Calculated properties

We ran GGA-PBEsol on MnNi3Al2 [P4/mmm] and found that its computed bandgap energy is 0.00 eV.
When a sheet of Br4CdFe is calculated with HSE, the net spin moment is 0.67 Bohr magnetons per atom.
Measurements on Na3Sb (hexagonal, P63/mmc) find a band gap of 1.1 eV (n-type photocathode). When sodium antimonide (Na3Sb) [P6_3/mmc, No. 194] (at the lattice parameters of Na3As) is calculated with GGA-PBE, the computed bandgap energy is 0.88 eV.
In experiments on TaN (phase not stated), the formation enthalpy is -1.26 eV/atom (298 K). When delta-tantalum nitride is calculated with GGA-PBEsol, the formation energy is -1.05 eV per atom.
When Ni3Pd [P4/mmm, No. 123] is calculated with PET-OMat-S (machine-learned potential), the volume is 12.0 Å³ per atom.
Experiment gives unstrained NaI (Fm-3m) an optical gap of 5.6 eV (lowest absorption peak). We ran HSE06@PBE on NaI [Fm-3m] (+2.4% biaxial strain in the (001) plane) and found that its computed minimum direct band gap is 4.524 eV.
When GaGd6Ru2 [Immm, No. 71] is calculated with PBE+U, the volume is 26.2 Å³ per atom.
When ordered Ge0.25Si0.75 [P3m1, No. 156] (biaxial ε_∥ = +1.2%, (0001) plane) is calculated with GFN1-xTB (tight binding), the volume is 23.0 Å³ per atom.
We ran MACE-MPA-0 (machine-learned potential) on ordered Ge0.5Sn0.5O2 [F-43m, No. 216] and found that its volume is 25.5 Å³ per atom.
When cadmium sulphide (CdS) [P6_3mc, No. 186] (at the lattice parameters of CdSe) is calculated with r²SCAN, the lowest zone-center optical phonon frequency (negative if imaginary) is 50.40 1/cm.
When TiNiSi4 [Amm2] (at 2.5 GPa) is calculated with GGA-PBEsol, the volume is 12.8 Å³ per atom.
We ran PET-OMat-S (machine-learned potential) on Co6TiW [P4/mmm, No. 123] and found that its bulk modulus B_0 is 210 GPa.